Task: estimate the r2SCAN result for tetragonal lanthanum oxide chloride [#129].
Answer: V/N 19.6 Å3/atom
As measured, it has a volume of 19.46 Å³/atom (diffraction).

Q: What does r2SCAN give for CuAu-ordered Ga2PAs?
A: The V/N is 21.7 Å3/atom.

Task: estimate the PBE result for Fe4CdB4Pb [#65].
Answer: V/N 11.2 Å3/atom

Task: estimate the PBE result for CoNi3Ge2Si2 [#6] (biaxial ε∥ = +1.6%, (010) plane).
Answer: V/N 12.9 Å3/atom

Q: What does MACE-MPA-0+D3(BJ) (machine-learned potential) give for CaZn2P2 [#164] (biaxial ε∥ = -3%, (10-10) plane)?
A: The V/N is 17.8 Å3/atom.
Experimentally, unstrained CaZn2P2 (P-3m1) has a volume of 19.31 Å³/atom (diffraction).

Task: estimate the PBE result for mercury(II) sulfide [#154].
Answer: V/N 28.2 Å3/atom
Experimentally, HgS (P3221) has a volume of 23.55 Å³/atom (diffraction).

Q: What does PET-MAD-S 1.6 (machine-learned potential) give for strontium diiodide [#62] (+0.75% uniaxial strain parallel to [100])?
A: The V/N is 43.5 Å3/atom.
When unstrained SrI2 (Pnma) is measured, the volume is 42.38 Å³/atom (diffraction).

Task: estimate the rigid-ion Morse (force field) result for Ba2TiSi2O8 [P4bm] (-0.75% biaxial strain in the (100) plane).
Answer: V/N 14.5 Å3/atom
As measured, unstrained Ba2TiSi2O8 (P4bm) has a volume of 14.57 Å³/atom (diffraction).

Task: estimate the PBE result for rock-salt tungsten monocarbide (biaxial ε∥ = -1%, (110) plane).
Answer: V/N 10.3 Å3/atom
As measured, unstrained WC (P-6m2) has a volume of 10.38 Å³/atom (diffraction).

Q: What does MACE-MPA-0 (machine-learned potential) give for SnSiO4 [#3]?
A: The V/N is 14.8 Å3/atom.

Q: What does r2SCAN give for YSb [P63/mmc]?
A: The V/N is 30.8 Å3/atom.
Experimentally, YSb (Fm-3m) has a volume of 29.28 Å³/atom (diffraction).

Task: estimate the r2SCAN result for Th2Pd [I4/mcm].
Answer: V/N 26.6 Å3/atom
Experiment gives it a volume of 26.55 Å³/atom (diffraction).

Task: estimate the r2SCAN result for L12 ScAl3 [Pm-3m] (at 12 GPa).
Answer: V/N 15.4 Å3/atom

Q: What does PET-MAD-S 1.6 (machine-learned potential) give for Ga3N2P [P3m1]?
A: The V/N is 14.0 Å3/atom.

Q: What does PET-OMat-S (machine-learned potential) give for diniobium pentoxide [#55]?
A: The V/N is 18.4 Å3/atom.
Measurements on Nb2O5 (C2/c) find a volume of 11.91 Å³/atom (diffraction).

Q: What does PBEsol give for elemental manganese [#225]?
A: The V/N is 10.3 Å3/atom.
Experimentally, Mn (I-43m) has a volume of 12.20 Å³/atom (diffraction).

Task: estimate the PBE result for BeEr3VS7 [#173].
Answer: V/N 19.6 Å3/atom

Q: What does PW91 give for Au3Cu3Sn2 [R-3m]?
A: The V/N is 17.5 Å3/atom.

Q: What does r2SCAN give for TaNbTi2Al12 [#47]?
A: The V/N is 15.7 Å3/atom.

Task: estimate the MACE-MPA-0 (machine-learned potential) result for L12 PtNi3.
Answer: V/N 12.2 Å3/atom

Task: estimate the PET-OMat-S (machine-learned potential) result for double perovskite barium yttrium niobate.
Answer: V/N 15.6 Å3/atom
Experimentally, it has a volume of 14.99 Å³/atom (diffraction).

Task: estimate the rigid-ion Morse (force field) result for Al2SiO5 [#58] (biaxial ε∥ = -2.25%, (001) plane).
Answer: V/N 10.2 Å3/atom
In experiments on unstrained Al2SiO5 (Pnnm), the volume is 10.69 Å³/atom (diffraction).

Q: What does MACE-MPA-0 (machine-learned potential) give for CoFe [Pm-3m] (+2% uniaxial strain along [111])?
A: The V/N is 11.8 Å3/atom.
Measurements on unstrained CoFe (Pm-3m) find a volume of 11.66 Å³/atom (diffraction).

Task: estimate the MACE-MPA-0 (machine-learned potential) result for ScYO3 [#167] (at 2.5 gigapascals).
Answer: V/N 14.2 Å3/atom